First-principles data

Experimentally, CsBr (Pm-3m) has a shear modulus of 8.9 GPa (CsCl type, single crystal, 286 K, Hill average of single-crystal constants, ultrasonic pulse), a Young's modulus of 23.4 GPa (polycrystal, 220 K, Hill average computed from single-crystal elastic constants), a Poisson's ratio of 0.257 (polycrystal, 300 K, Hill average computed from single-crystal elastic constants), a C11 of 30.7 GPa (CsCl type, single crystal, 298 K) and a C12 of 8.41 GPa (single crystal, 300 K). At the r2SCAN0 level, CsCl-type CsBr (No. 221) shows an isotropic shear modulus of 9.49 GPa, an isotropic Young's modulus of 23.7 GPa, an isotropic Poisson's ratio of 0.249, an elastic constant C11 of 31.3 GPa, an elastic constant C12 of 8.0 GPa and an elastic constant C13 of 8.0 GPa.

According to optB86b-vdW, YbTe (No. 225) has an isotropic shear modulus of 30.2 GPa, an isotropic Young's modulus of 73.7 GPa, an isotropic Poisson's ratio of 0.219, an elastic constant C11 of 118 GPa, an elastic constant C12 of 6.6 GPa and an elastic constant C13 of 6.6 GPa.

At the r2SCAN+D3 level, Fe7C3 (Pnma) shows an isotropic shear modulus of 95.4 GPa, an isotropic Young's modulus of 255 GPa, an isotropic Poisson's ratio of 0.335, an elastic constant C11 of 377 GPa, an elastic constant C12 of 181 GPa and an elastic constant C13 of 184 GPa.

As measured, CaMoO4 (I41/a) has a shear modulus of 40 GPa, a Young's modulus of 103 GPa, a Poisson's ratio of 0.286 (tetragonal, single crystal, 298 K, Hill average of single-crystal constants, adiabatic, ultrasonic pulse), a C11 of 144 GPa (single crystal, 293 K), a C12 of 64.8 GPa (single crystal, 293 K) and a C13 of 44.8 GPa (single crystal, 293 K). According to HSE, scheelite-type CaMoO4 has an isotropic shear modulus of 37.9 GPa, an isotropic Young's modulus of 97.8 GPa, an isotropic Poisson's ratio of 0.290, an elastic constant C11 of 141 GPa, an elastic constant C12 of 56.1 GPa and an elastic constant C13 of 47.2 GPa.

In the lab, Mg (P63/mmc) shows a shear modulus of 17 GPa (298 K, annealed), a Young's modulus of 44 GPa (hcp), a Poisson's ratio of 0.29 (polycrystal, 295 K), a C11 of 58.1 GPa, a C12 of 26.24 GPa (single crystal, 298 K, adiabatic, ultrasonic pulse) and a C13 of 21.4 GPa (single crystal). According to r2SCAN+D4, hcp Mg (P63/mmc) has an isotropic shear modulus of 22.6 GPa, an isotropic Young's modulus of 57.1 GPa, an isotropic Poisson's ratio of 0.263, an elastic constant C11 of 69.9 GPa, an elastic constant C12 of 30.0 GPa and an elastic constant C13 of 21.4 GPa.

In experiments on CuAl2 (I4/mcm), the shear modulus is 41.4 GPa (4.2 K, ultrasonic pulse-echo), the Young's modulus is 105 GPa (body-centred tetragonal) and the Poisson's ratio is 0.34 (4.2 K, ultrasonic pulse-echo). At the HSE level, θ-CuAl2 shows an isotropic shear modulus of 35.0 GPa, an isotropic Young's modulus of 94.3 GPa, an isotropic Poisson's ratio of 0.348, an elastic constant C11 of 195 GPa, an elastic constant C12 of 58.3 GPa and an elastic constant C13 of 53.1 GPa.

As measured, CaFeSi2O6 (C2/c) has a shear modulus of 61 GPa (hedenbergite, single crystal, 298 K, isotropic aggregate value). At the rev-vdW-DF2 level, CaFeSi2O6 (C2/c) shows an isotropic shear modulus of 58.7 GPa, an isotropic Young's modulus of 152 GPa, an isotropic Poisson's ratio of 0.291, an elastic constant C11 of 230 GPa, an elastic constant C12 of 92.9 GPa and an elastic constant C13 of 69.7 GPa.

In the lab, HgIn2Te4 (I-42m) shows a C11 of 43.1 GPa (defect stannite, single crystal, ultrasonic pulse superposition), a C12 of 25.4 GPa (defect stannite, single crystal, 77 K, ultrasonic) and a C13 of 21.8 GPa (defect stannite, single crystal, ultrasonic pulse superposition). At the r2SCAN0 level, defect stannite HgIn2Te4 shows an isotropic shear modulus of 15.6 GPa, an isotropic Young's modulus of 39.6 GPa, an isotropic Poisson's ratio of 0.269, an elastic constant C11 of 42.7 GPa, an elastic constant C12 of 27.1 GPa and an elastic constant C13 of 19.9 GPa.